{"compound": "xenotime terbium phosphate", "method": "vdW-DF3-opt2", "enthalpy of formation [eV atom⁻¹]": -3.2, "lab value": "formation enthalpy = -1969 kJ/mol (powder, 298.15 K, oxide-melt solution calorimetry)"}